Computed values

Measurements on WO3 (P21/c) find a formation enthalpy of -842.9 kJ/mol. rVV10 predicts that WO3 in P63/mcm (remark: doubtful: it includes the strain energy of another functional's geometry) has a formation energy per atom of -2.3 eV atom⁻¹. r2SCAN+SOC predicts that MoWGe4 in Cmmm has a formation energy per atom of 0.0 eV atom⁻¹. LAK predicts that AlGaSb2 in Pmn2_1 (remark: doubtful: it includes the strain energy of another functional's geometry) has a formation energy per atom of -0.2 eV atom⁻¹. GGA-PBEsol predicts that K2SrZn2S4 in C2/m has a formation energy per atom of -1.3 eV atom⁻¹. BEEF-vdW gives Cu2Ba3O5 in Immm (remark: doubtful: it includes the strain energy of another functional's geometry) a formation energy per atom of -1.9 eV atom⁻¹. MACE-MPA-0 (machine-learned potential) gives Al5V in P6_322 a formation energy per atom of -0.2 eV atom⁻¹. r2SCAN+SOC gives Ga2AgLa8 in C2/m (remark: doubtful: it includes the strain energy of another functional's geometry) a formation energy per atom of -0.3 eV atom⁻¹. HSE gives Au6LuY in Pmm2 a formation energy per atom of -0.7 eV atom⁻¹. HSE gives CuCaAs in I4_1md (remark: doubtful: it includes the strain energy of another functional's geometry) a formation energy per atom of -0.9 eV atom⁻¹. r²SCAN predicts that TiZrCu6Li2Te8 in F-43m has a formation energy per atom of -0.6 eV atom⁻¹. GGA-PBEsol gives ZrNa2TeO6 in R-3 a formation energy per atom of -2.1 eV atom⁻¹. SCAN+rVV10 gives Al6P2As3Sb in Pmm2 a formation energy per atom of -0.5 eV atom⁻¹. HSE predicts that AgPt in Pmmn (remark: doubtful: it includes the strain energy of another functional's geometry) has a formation energy per atom of 0.0 eV atom⁻¹. SevenNet-0 (machine-learned potential) gives NbNi2 in P63/mmc a formation energy per atom of -0.2 eV atom⁻¹. WC predicts that Ni3Sn-type AlLa3 in P6_3/mmc (remark: doubtful: it includes the strain energy of another functional's geometry) has a formation energy per atom of -0.2 eV atom⁻¹. r²SCAN gives ZnSn2O3 in Pmmn (remark: doubtful: it includes the strain energy of another functional's geometry) a formation energy per atom of -1.4 eV atom⁻¹. r²SCAN predicts that NbTaTi2C4 in P4mm has a formation energy per atom of -0.9 eV atom⁻¹. HSE predicts that a sheet of Pb2BaC2O6F2 in R-3m (1 layer thick) (remark: doubtful: it includes the strain energy of another functional's geometry) has a formation energy per atom of -2.0 eV atom⁻¹. HSE gives Co6Nb2Ta5 in R-3m (remark: doubtful: it includes the strain energy of another functional's geometry) a formation energy per atom of 0.1 eV atom⁻¹. PET-MAD-S 1.6+D3(BJ) (machine-learned potential) predicts that CsNaLi4Bi2 in P3m1 has a formation energy per atom of -0.6 eV atom⁻¹. r2SCAN+D3(BJ)-ATM gives Zr3N in R-3c a formation energy per atom of -1.1 eV atom⁻¹. PET-OMAD-S (machine-learned potential) predicts that TaNb4Ge3 in I4/mcm has a formation energy per atom of -0.5 eV atom⁻¹. rMS-RPBEl gives Sn2Ni3Cu3 in Pm (remark: doubtful: it includes the strain energy of another functional's geometry) a formation energy per atom of -0.1 eV atom⁻¹. SCAN+rVV10 predicts that Zn4CdTe5 in Cm (remark: doubtful: it includes the strain energy of another functional's geometry) has a formation energy per atom of -0.4 eV atom⁻¹. PBEsol+D3(BJ) gives K2Cu3Ge5O14 in P-1 (remark: doubtful: it includes the strain energy of another functional's geometry) a formation energy per atom of -1.5 eV atom⁻¹. r²SCAN predicts that SnAg2SeTe2 in Cmc2_1 has a formation energy per atom of -0.2 eV atom⁻¹. HSE gives AlPtLaSi2 in I4mm (remark: doubtful: it includes the strain energy of another functional's geometry) a formation energy per atom of -0.9 eV atom⁻¹. GGA-PBEsol predicts that GaAlLi2SeTe3 in P1 has a formation energy per atom of -0.7 eV atom⁻¹. In the lab, SrSiO3 (C2/c) shows a formation enthalpy of -1633.9 kJ/mol (298 K). r²SCAN gives δ-strontium metasilicate a formation energy per atom of -3.3 eV atom⁻¹. r²SCAN gives AlTiCl6 in R-3 a formation energy per atom of -1.7 eV atom⁻¹. rev-vdW-DF2 gives RhKRb2Cl6 in P-3m1 a formation energy per atom of -1.7 eV atom⁻¹. DFT-LDA gives ZnAgCu5O8 in Immm (remark: doubtful: it includes the strain energy of another functional's geometry) a formation energy per atom of -0.9 eV atom⁻¹.